Calculated properties

GGA-PBEsol predicts that hexagonal YAlO3 has a volume of 11.7 Å³ per atom. When it is measured, the volume is 12.34 Å³/atom (diffraction).
LDA gives rhombohedral GeTe a volume of 26.4 Å³ per atom. Experimentally, GeTe (Fm-3m) has a volume of 27.16 Å³/atom (diffraction).
PET-MAD-S 1.6 (machine-learned potential) predicts that MoTaSi2 in Pmm2 (at 2.5 GPa) has a volume of 14.7 Å³ per atom.
GGA-PBE predicts that InAl2P3 in P3m1 has a volume of 22.6 Å³ per atom.